First-principles data

Compound & Space group & Case & experiment & Theory & Remark & Result \\
\hline
AlBNP & R3m & - & - & DFT-PBEsol & - & average volume per atom 11.4 A^3/atom \\
BaCaTi$_{2}$O$_{6}$ & I-42m, No. 121 & - & - & r2SCANh & - & calculated lowest direct band-gap energy E$_{dir}$ 3.227 eV \\
fluorite-type PtGa$_{2}$ & Fm-3m, No. 225 & - & - & optB88-vdW & - & formation energy -0.55 eV atom⁻¹ \\
WReSe$_{4}$ & P-6m2, No. 187 & - & - & DFT-r2SCAN & - & DOS near E$_{F}$ (about ±0.2 eV) 0.366 states/eV per atom; spin polarization around the Fermi energy 75.37 %; maximum local spin moment 0.886 μB \\
GeBiInTe$_{4}$ & P2, No. 3 & - & - & DFT-PBE & - & formation energy -0.12 eV atom⁻¹ \\
Co$_{2}$RuSi & Fm-3m, No. 225 & - & - & DFT (LDA) & without LO-TO splitting & maximum zone-center phonon frequency (no LO-TO splitting) 268 cm^-1 \\
TaWSi2 & Pmmm & at 3 GPa & - & PET-OMat-S (machine-learned potential) & - & average volume per atom 14.9 A^3/atom \\
Cd8Se2Te3S3 & Pm & - & - & HSE06@PBE & - & calculated VBM–CBM gap 1.09 eV \\
InS & - & two-dimensional crystal & - & DFT-PBE & without LO-TO splitting & maximum zone-center phonon frequency (no LO-TO splitting) 280 cm^-1 \\
InGaAlSb3 & P3m1 & +2.25% shear strain between [1-100] and [0001] & - & DFT-PBE & - & avg. NN distance r$_{NN}$ 2.720 Å; minimum distance from Ga to its nearest neighbors 2.703 Å; distance from Ga to its farthest first-shell neighbor 2.737 Å \\
ordered SnS$_{1.25}$Se$_{0.75}$ & P3m1, No. 156 & - & - & PET-OMat-S+D3(BJ) (machine-learned potential) & - & VRH shear modulus G 19.28 GPa; isotropic Young's modulus in the Voigt–Reuss–Hill (VRH) scheme 48.46 GPa; c$_{11}$ 111.1 GPa; c$_{12}$ 31.21 GPa; c$_{13}$ 14.09 GPa; c$_{33}$ 28.30 GPa \\
Ag$_{2}$HgO$_{2}$ & I4/mmm, No. 139 & - & Ag2HgO2 (P43212): volume 16.05 Å³/atom (diffraction) & DFT-PBEsol & - & average volume per atom 15.2 A^3/atom \\
Mn$_{3}$GaN & Pm-3m, No. 221 & (001)-plane biaxial strain: +0.8% & - & PET-OMat-S (machine-learned potential) & - & elastic strain energy 1.106 meV per atom; average in-plane stress (σ$_{xx}$ + σ$_{yy}$)/2 (tensile > 0) 1.913 GPa \\
ScBN$_{2}$ & P4/mmm, No. 123 & - & - & PET-MAD-S 1.6 (machine-learned potential) & without LO-TO splitting & maximum zone-center phonon frequency (no LO-TO splitting) 701 cm^-1 \\
Nd$_{2}$BiO$_{2}$ & I4/mmm, No. 139 & ε$_{biax}$ = +2% in the (001) plane, all other strains zero & - & SevenNet-l3i5 (machine-learned potential) & - & elastic strain energy 10.12 meV per atom; average in-plane stress (σ$_{xx}$ + σ$_{yy}$)/2 (tensile > 0) 3.412 GPa \\
Sr2CaTi2O7 & I4mm & - & - & DFT-PBE & - & directionally averaged hole effective mass (harmonic mean) 1.359 mₑ \\